Calculated properties

When InVP2Br2 [P-6m2] is calculated with PBE+D3(BJ), the a is 3.667 Å, the cell length c is 11.75 Å, the mass density is 4.702 g/cm^3, the mean nearest-neighbor separation is 2.601 Å, the shortest bond length from V to its first coordination sphere is 2.393 Å and the maximum first-shell V–neighbour separation r_max is 2.393 Å. We ran GW (G₀W₀@PBE) on Hf2SSe3 [P3m1] and found that its calculated bandgap is 0.97 eV. In experiments on Hf2SSe3 (alloy, P-3m1), the band gap is 1.35 eV (300 K, optical absorption edge). We ran PET-MAD-S 1.6 (machine-learned potential) on an isolated sheet of WS2 (isotropic in-plane strain of +3%) and found that its min. optical phonon freq. at Γ (imag. as negative) is 252.9 cm^-1. When InTe [Fm-3m] (+1% biaxial strain in the (001) plane) is calculated with r2SCAN meta-GGA, the volume is 30.5 Å^3/atom. When unstrained InTe (Fm-3m) is measured, the volume is 29.22 Å³/atom (diffraction). We ran PBE+D3(BJ) on LiTi3Se6 [P-3m1] and found that its a is 3.514 Å, its cell length c is 18.11 Å, its mass density is 5.355 g/cm^3 and its mean nearest-neighbor separation is 2.554 Å. We ran HSE06 hybrid DFT on vacancy-ordered double perovskite Cs2PdI6 (-1% uniaxial strain parallel to [110]) and found that its calculated minimum vertical band gap is 0.441 eV. When Li3Ag3NAs [P3m1] is calculated with DFT (PBE), the calculated bandgap is 0.00 eV. We ran revPBE on YHfC4 [Pmmm] (+0.5% biaxial strain in the (001) plane) and found that its calculated bandgap is 0.00 eV. When Na3LiZn2S4 [Imm2] (+1.6% uniaxial strain parallel to [100]) is calculated with DFT (PBEsol), the volume is 19.6 Å^3/atom. We ran DFT (PBE) on Ti2WAl5 [Pmm2] and found that its density of states N(E) averaged over approximately E_F ± 0.2 eV is 0.575 states/eV per atom. When BaFe2PAs [I4mm] (-3% biaxial strain in the (110) plane) is calculated with PET-MAD-S 1.6 (machine-learned potential), the ΔE vs. the undeformed cell is 19.68 meV per atom and the ⟨σ_∥⟩ (tension positive) is -5.842 GPa. We ran DFT (PBEsol) on IrPtSi2 [P21/m] and found that its shortest bond length from Pt to its first coordination sphere is 2.444 Å and its maximum first-shell Pt–neighbour separation r_max is 3.001 Å. When Hg2Zn2Se2TeS [P3m1] is calculated with PET-MAD-S 1.6 (machine-learned potential) (remark: without LO-TO splitting), the highest-frequency Γ mode without LO–TO splitting is 297 cm^-1. We ran DFT-LDA on anti-rutile Ti2N ((001) biaxial strain, ε = -0.8%) and found that its volume is 11.7 Å^3/atom. As measured, unstrained Ti2N (P42/mnm) has a volume of 12.37 Å³/atom (diffraction). We ran MS2 on CrN [I4/mmm] (remark: doubtful) and found that its density of states N(E) averaged over approximately E_F ± 0.4 eV is 0.069 states/eV per atom. We ran r²SCAN+rVV10 on MgZnO2 [R3m] (remark: doubtful: it includes the strain energy of another functional's geometry) and found that its heat of formation is -2.30 eV per atom. When WNb [Pm-3m] (under an applied pressure of 16 GPa) is calculated with DFT (PBE) (remark: without LO-TO splitting), the highest-frequency Γ mode without LO–TO splitting is 252 cm^-1. We ran PBE+D3(BJ) on Sb2SSeI2 [Pmn21] (-1% biaxial strain in the (001) plane) and found that its maximum first-shell I–neighbour separation r_max is 3.148 Å and its strain perpendicular to the (001) plane is 0.963 %. When h-BN [P63/mmc] (+2% biaxial strain parallel to (0001), zero out-of-plane strain) is calculated with rev-vdW-DF2, the electron effective mass m* is 0.52 m_0. When PbHfO3 [I4/m] (+2% biaxial strain in the (001) plane) is calculated with DFT (PBEsol), the calculated bandgap is 2.33 eV. In experiments on unstrained PbHfO3 (perovskite, Pbam), the band gap is 3.4 eV (optical measurement). When CaCdCl4 [C2/m] is calculated with DFT-LDA (remark: doubtful: it includes the strain energy of another functional's geometry), the heat of formation is -1.90 eV per atom. When RuFe2Pt [P4/mmm] ((001) biaxial strain, ε = -0.5%) is calculated with PET-OMat-S (machine-learned potential), the ΔE vs. the undeformed cell is 0.388 meV per atom and the ⟨σ_∥⟩ (tension positive) is -0.963 GPa. When CrBiMoSb3 [Pm] (+2.4% uniaxial strain parallel to [100]) is calculated with r2SCAN meta-GGA, the density of states N(E) averaged over approximately E_F ± 0.2 eV is 0.340 states/eV per atom, the degree of spin polarisation around E_F is -58.13 % and the maximum site-projected spin moment is 3.559 μ_B. When Pb2FeNbO6 [P4/mmm] (+0.8% uniaxial strain parallel to [001]) is calculated with PET-OMat-S (machine-learned potential), the volume is 13.4 Å^3/atom. When CsScBr2Cl [P4/mmm] is calculated with r2SCAN meta-GGA, the density of states N(E) averaged over approximately E_F ± 0.2 eV is 0.526 states/eV per atom. When GaIn6P7 [R3m] (-0.8% biaxial strain in the (0001) plane) is calculated with PBE+D4, the calculated bandgap is 0.54 eV. We ran PBE+U on SrCa2V2O8 [R-3m] and found that its heat of formation is -3.00 eV per atom. We ran SevenNet-0 (machine-learned potential) on GeSi2 [Cm] (under an applied pressure of 6 GPa) and found that its volume is 20.2 Å^3/atom. We ran DFT (PBEsol) on Cu4GeSiO8 [I-4] and found that its volume is 11.5 Å^3/atom. We ran LDA (VWN) on CoPd2Ni [P4/mmm] and found that its density of states N(E) averaged over approximately E_F ± 0.2 eV is 1.583 states/eV per atom, its degree of spin polarisation around E_F is -79.91 % and its maximum site-projected spin moment is 1.948 μ_B. We ran GFN1-xTB (tight binding) on Sn5Ge4Si [R3m] and found that its elastic stiffness c44 is 17.08 GPa. When Ga4P2AsSb [R3m] (constrained to the In4P2AsSb lattice) is calculated with DFT (PBE), the bulk modulus B is 16 GPa.